DFT (PBE) predicts that an isolated sheet of Ge1 H1 Sn1 (fluorine replacing the outermost hydrogen) has a vacuum work function of 6.67 eV.

PET-OMat-S (machine-learned potential) predicts that the (101) surface of TlGaTe2 (space group I4/mcm) (7.9 Å film) has an E_surf of 0.24 J/m2.

WC predicts that neutral antisite Sb on the In sublattice (next to 1 As and 3 Sb) in As3 Ga3 In2 Sb2 (space group Cm) (30-atom cell, μ_i = μ_i(pure element)) (remark: doubtful: it includes the strain energy of another functional's geometry) has an E_f of 1.38 eV.

DFT (r2SCAN) gives the (010) surface of HfTaSi (space group Ima2) (9.5 Å film) a vacuum work function of 3.45 eV.

In the lab, bulk HfS2 (1T octahedral layered, P-3m1) shows a band gap of 1.96 eV. PBE0@PBE gives a sheet of 1T-HfS2 (space group P-3m1) (1 layer) a computed bandgap energy of 2.80 eV.

SevenNet-0 (machine-learned potential) predicts that the (100) B2 Fe1 Ni1 surface (space group I-4m2) (7.4 Å slab) has an E_surf of 1.97 J/m2.

PBE+D3(BJ) gives Mo1 S5 Te1 W2 (space group Cm) a volume per atom of 18.6 Å³/atom.

BLYP gives the (100) Si1 Ti1 surface (space group Cmmm) (10.9 Å slab) a density of states N(E) averaged over approximately E_F ± 0.2 eV of 0.628 states/eV per atom.